Calculated properties

We ran DFT (PBEsol) on HfNbN₂ (P6̄m2) (under 10 GPa pressure) and found that its relative volume change is -2.983 %. When WS2 (P63/mmc) (on the lattice of WSe2) is calculated with B3PW91, the theoretical band-gap energy is 1.46 eV. Measurements on WS2 (P63/mmc) find a smallest direct gap of 1.97 eV (roughly, as the A exciton's energy, at an unstated temperature, by spectroscopic ellipsometry, on exfoliated multilayer flakes).